Simulation summary

We ran r2SCAN meta-GGA on NiAg (space group Pmma) (treated as non-magnetic) and found that its density of states within about 0.4 eV of the Fermi level is 1.516 states/eV per atom.

We ran r2SCAN+rVV10 on ordered Zr0.5Hf0.5SeTe (space group P2/m) and found that its shear modulus (Hill average) is 20.44 GPa, its Young's modulus (Hill average) is 49.71 GPa and its Poisson's ratio (Hill average) is 0.216.

When LaZnSi (space group P-6m2) is calculated with r2SCAN meta-GGA, the density of states within about 0.2 eV of the Fermi level is 0.679 states/eV per atom, the mean Fermi velocity is 3.382 10⁵ m/s, the shear modulus (Hill average) is 61.28 GPa, the Young's modulus (Hill average) is 146.2 GPa, the elastic constant C11 is 175.3 GPa and the elastic constant C12 is 39.31 GPa.

When unstrained Ti3Cu (P4/mmm) is measured, the volume is 15.53 Å³/atom (diffraction). We ran SevenNet-0 (machine-learned potential) on Ti3Cu (space group Pm-3m) (under biaxial strain of -0.5% in the (110) plane) and found that its volume is 15.6 Å³/atom.